crystal, space group, case, theory, remark, result, expt.
KHgBr3, R3c, -, LAK, doubtful, m_h* (harmonic average over directions) 0.833 m₀, -
HfZrO4 (hafnium zirconium oxide), "I4_1/a, no. 88", -, r²SCAN+SOC, -, theoretical direct band gap 4.917 eV, -
TaRuCo2 intermetallic, "P4/mmm, no. 123", -, PBEsol, -, formation enthalpy -0.23 eV per atom, -
WMnP2Br2, "P-6m2, no. 187", lattice fixed to that of WMoP2Br2, PBEsol, -, density of states N(E) averaged over approximately E_F ± 0.2 eV 0.860 states/eV per atom; near-E_F spin polarization -2.97 %; largest on-site spin moment 3.937 Bohr magnetons, -
ZrSnSe4 (zirconium tin selenide), "Cmmm, no. 65", under 1.5 GPa, r²SCAN, -, V/N 26.5 Å^3/atom, -
TiNiGe, P4/nmm, -, MACE-MPA-0 (machine-learned potential), -, polycrystalline shear modulus in the Voigt-Reuss-Hill approximation 52.34 GPa; E_VRH 140.2 GPa; stiffness matrix element C11 189.4 GPa; stiffness matrix element C12 107.0 GPa; stiffness matrix element C13 132.4 GPa; stiffness matrix element C33 188.8 GPa, -
SrAl2PbO6 (strontium aluminum lead oxide), "P4/mmm, no. 123", under 16 GPa, PBEsol, -, relative change in volume ΔV/V_0 -8.068 %, -
ZrGe3O8, "P2/c, no. 13", "P2/c site ordering, fraction of unlike pairs = 50%", SCAN, doubtful: it includes the strain energy of another functional's geometry, formation enthalpy -2.20 eV per atom, -
C15 NbCr2, -, -, PBEsol, -, cell length a 6.868 Å; calculated density 8.073 g/cm^3; mean NN distance 2.568 Å; minimum first-shell coordination distance d_min of Nb 2.847 Å; d_max from Nb to its first coordination shell 2.974 Å, "a = 6.99 Å, density 7.76 g/cm³"
zinc-blende InP, "F-43m, no. 216", +2% biaxial (001) strain at constant perpendicular cell length, LDA, without LO-TO splitting, highest-frequency Γ mode without LO–TO splitting 293 cm^-1, "unstrained InP (zincblende, F-43m): highest zone-centre phonon 308.2 cm⁻¹ (4.2 K, quoted from earlier work)"
InGaO3 (indium gallium oxide), "Cm, no. 8", uniaxially strained by +1.5% along [010], PBEsol, -, d_max from Ga to its first coordination shell 2.102 Å; mean ε_trans -0.399 %, -
CaCd2P2 (calcium cadmium phosphide), "P-3m1, no. 164", -, PBEsol, -, conduction-band effective mass 0.11 m₀, -